{"compound": "lead pyrophosphate", "space_group": "P2₁/c", "system": "(001) plane strained biaxially by +4.5%", "method": "DFT (PBE)", "V/N [A^3/atom]": 18.4, "measured": "unstrained Pb2P2O7 (P-1): volume 13.86 Å³/atom (diffraction)"}
{"compound": "ZrGeSi2O8", "space_group": "C2", "method": "GLLB-SC", "remark": "doubtful", "harmonic mean of the directional hole effective masses [m0]": 3.584}
{"compound": "Zn₂Ba", "space_group": "Imma", "method": "DFT (PBE)", "V/N [A^3/atom]": 28.7}
{"compound": "Al₄Ga₈V₉", "space_group": "C2/m", "method": "DFT (PBE)", "length of lattice vector a [Å]": 10.37, "length of lattice vector b [Å]": 8.072, "lattice parameter c [Å]": 8.063, "interaxial angle β in the conventional cell [°]": 104.9}
{"compound": "NiPt₃Ge₂Si₂", "space_group": "Pm", "method": "DFT (PBE)", "shortest Ni nearest-neighbour distance [Å]": 2.383, "maximum first-shell bond length around nickel [Å]": 3.070}
{"compound": "antimony sulfide", "space_group": "C2/m", "method": "PBE+D3(BJ)", "V/N [A^3/atom]": 23.8, "measured": "Sb2S3 (Pnma): volume 24.30 Å³/atom (diffraction)"}
{"compound": "Pb2SSe", "system": "sheet", "method": "SCAN", "calculated lowest direct band-gap energy E_dir [eV]": 1.550}
{"compound": "Cs2SnI6", "space_group": "Fm-3m", "method": "PET-MAD-S 1.6 (machine-learned potential)", "V/N [A^3/atom]": 44.9, "measured": "volume 43.67 Å³/atom (293 K, diffraction)"}